According to DFT-r2SCAN, LaPdSn$_3$ (I4mm, no. 107) has a formation energy of -0.6 eV/atom.

When Th2Se5 (Pbcn) is measured, the volume is 24.07 Å³/atom (diffraction). According to r²SCAN+rVV10, Th$_2$Se$_5$ (Pbcn, no. 60) has a volume of 24 Å³/atom.

At the r²SCAN+rVV10 level, vanadium (Im-3m, no. 229) shows a formation energy of 0.0 eV/atom.

According to DFT-r2SCAN, HfCo3Al2 (P-3m1) has a volume of 13 Å³/atom.

At the DFT-r2SCAN level, NiRhB (102) (Pnma, no. 62) (no spin) shows a work function of 4.6 eV.

According to Boltzmann equation in r²SCAN+rVV10, Cu$_3$AsS$_4$ (I-42m, no. 121) (temperature: 300) has a mean width of the phonons, as a share of their frequency, at 300 K by the Boltzmann equation in r2SCAN of 2.55 % and a share of the lattice thermal conductivity that is tunnelling between modes at 300 K by the Boltzmann equation in r2SCAN of 3.37 %.

At the r²SCAN+rVV10 level, Ba$_2$Zn$_2$Sb$_2$O (0001) (P6$_3$/mmc, no. 194) shows a surface energy of 0.7 J/m2.

At the DFT-r2SCAN level, Mo$_5$Mn (110) (P4/mmm, no. 123) shows a work function of 4.6 eV.

According to r²SCAN+rVV10, the (10-11) surface of Cd(OH)Cl (P63mc) has a surface energy of 0.6 J/m2.

At the r²SCANh level, Ag$_2$HgGeSe$_3$S (Cm, no. 8) shows a magnetic moment of 0.0 μB/atom.

According to r²SCAN+rVV10, CaIn$_2$Sb$_2$ (P6$_3$/mmc, no. 194) has a transmittance of daylight through a film 10 nm thick of 24 %, a plasmonic quality −ε1/ε2 at 633 nm of 0.00, a reflectance at 633 nm of 45 % and a contrast of the reflectance between polarisations at 633 nm of 5 points.

According to DFT-r2SCAN, Ag$_3$O (P-31m, no. 162) has a ratio of the second-greatest to the greatest of the three principal plasma energies of 0.78, a share of sunlight that a flat surface absorbs of 60 %, a transmittance of daylight through a film 10 nm thick of 35 %, a plasmonic quality −ε1/ε2 at 633 nm of 0.00, a reflectance at 633 nm of 38 % and a contrast of the reflectance between polarisations at 633 nm of 3 points.

At the r²SCAN+rVV10 level, Y$_5$BiTe$_4$ (Immm, no. 71) shows a shear modulus of 29 GPa and a Young's modulus of 77 GPa.

According to DFT-r2SCAN, Lu$_6$Mn$_{23}$ (Fm-3m, no. 225) has a shear modulus of 66 GPa and a Young's modulus of 152 GPa.

At the DFT-PBEsol level, CoPd (Cmcm) shows a mean spin polarisation of a current that phonons alone scatter of 94 %, a largest spin polarisation along any direction of a current that phonons alone scatter of 95 %, a size of the mean spin polarisation of a current that phonons alone scatter of 94 % and a phonon-limited resistivity at 300 K along the best direction of 3.41 μΩ cm.

At the r²SCAN+U level, triclinic copper tungstate shows a magnetic moment of 0.0 μB/atom.

According to DFT-r2SCAN, strontium metasilicate (P-1, no. 2) has a lattice thermal conductivity in its best direction at 300 K by the Boltzmann equation in r2SCAN of 3.14 W/(m K).

At the DFT-HSE06 level, Cu2Al2Te3S (C2) shows a highest vibration at Γ, without the longitudinal shift, in HSE06 of 390 cm⁻¹, a strength of the strongest infrared line in HSE06 of 678 km/mol per formula unit, a strength per volume of all the infrared lines in HSE06 of 10.47 km/mol per Å³, a share of the strongest infrared line in the strength of all, in HSE06 of 32 % and a frequency of the strongest infrared line in HSE06 of 390 cm⁻¹.

At the DFT-r2SCAN level, Mn7PdN2 (P4/mmm) shows a shear modulus of 83 GPa and a Young's modulus of 206 GPa.

According to Boltzmann equation in r²SCAN+rVV10, Cu$_2$HgSiTe$_3$S (Cm, no. 8) has a share of the lattice thermal conductivity that is tunnelling between modes in r2SCAN with dispersion forces at 300 K of 5.75 %, a ratio of the best direction's lattice thermal conductivity to the worst's at 300 K by the Boltzmann equation in r2SCAN of 1.46, a lattice thermal conductivity in its worst direction at 300 K by the Boltzmann equation in r2SCAN of 1.05 W/(m K), a mean width of the phonons, as a share of their frequency, in r2SCAN with dispersion forces at 300 K of 3.6 % and a mean lattice thermal conductivity at 300 K by the Boltzmann equation in r2SCAN of 1.32 W/(m K).

At the DFT-r2SCAN level, HfTiAl (10-12) (P6$_3$/mmc, no. 194) shows a surface energy of 2.0 J/m2.

According to DFT-HSE06, scheelite-type samarium arsenate (temperature: 300) has a lattice thermal conductivity along c at 300 K by the Boltzmann equation in HSE06 of 6.05 W/(m K).

According to DFT-r2SCAN, Cd3SeS2 (Imm2) has a density of 5.02 g/cm³, an energy above competing phases of 5 meV/atom and a cohesive energy of 2.73 eV/atom.

At the DFT-r2SCAN level, lithium yttrium molybdate (P-1, no. 2) shows a bulk modulus of 52 GPa.

At the DFT-r2SCAN level, Na$_2$ZnSiTe$_4$ (I-4, no. 82) shows a density of 4.11 g/cm³, an energy above competing phases of 34 meV/atom and a cohesive energy of 2.79 eV/atom.

According to DFT-r2SCAN, ZrVW (Imma, no. 74) (remark: the magnetic order is undecided) has a magnetic moment of 0.0 μB/atom.

At the MPB, on r²SCAN with the gap of HSE06 level, gallium oxide (Cmc2$_1$, no. 36) shows a least pitch of two waveguides at 450 nm of 1365 nm.

At the DFT-r2SCAN level, Zr5CdPb3 (P63/mcm) shows a magnetic moment of 0.0 μB/atom.

At the DFT-r2SCAN level, Ho$_3$Pd$_3$Ga$_8$ (112) (Immm, no. 71) shows a surface energy of 1.4 J/m2.

At the HSEsol level, defect chalcopyrite CdAl2Te4 (I-4) shows a static dielectric constant of 9.

Experimentally, Ca2CoSi2O7 (P-421m) has a static permittivity of 9 (along c, two-terminal capacitance at 1 MHz). According to r²SCAN+U, with HSE06's ε∞, melilite-type Ca$_2$CoSi$_2$O$_7$ has a static dielectric constant of 11.

At the GW (G0W0@r²SCAN) level, SiPN$_3$ (P2$_1$, no. 4) shows a computed band gap of 6.7 eV.